DFT results

high-pressure rhombohedral KO3Cl by r²SCAN => hole eff. mass (directional harmonic avg.) 2.663 m_e
zinc-blende CdTe (F-43m), -1.5% (110) biaxial strain by GGA-PBEsol => hole eff. mass (directional harmonic avg.) 0.159 m_e, G_Hill 13.79 GPa, polycrystalline Young's modulus (Hill) 37.52 GPa, strain energy 3.231 meV/atom, average in-plane stress (tensile positive) -0.977 GPa [experimental value: unstrained CdTe (F-43m): hole mass = 0.72 mₑ (of the heavy hole), shear modulus = 14.2 GPa, Young's modulus = 35.9 GPa (ceramic, 298 K, hot pressed)]
GaAl2PAs2 (I-4m2) by PW91 => hole eff. mass (directional harmonic avg.) 0.222 m_e
zinc-blende Si0.5Ge0.5 (F-43m), -1% (001) biaxial strain by GLLB-SC => hole eff. mass (directional harmonic avg.) 0.171 m_e
GaInBP3 (P3m1) by GGA-PBE (remark: doubtful: the gap is so narrow that the bands may be inverted) => hole eff. mass (directional harmonic avg.) 0.203 m_e
In2BP3 (I-4m2) by GGA-PBEsol (remark: doubtful: the gap is so narrow that the bands may be inverted) => hole eff. mass (directional harmonic avg.) 0.173 m_e
Li8SeO3 (Pm-3m) by PBE+D3(BJ) => hole eff. mass (directional harmonic avg.) 0.918 m_e
ScInGaN3 (P3m1) by GGA-PBEsol => hole eff. mass (directional harmonic avg.) 0.667 m_e, G_Hill 106.3 GPa, polycrystalline Young's modulus (Hill) 271.7 GPa, elastic constant C11 377.6 GPa, elastic constant C12 139.5 GPa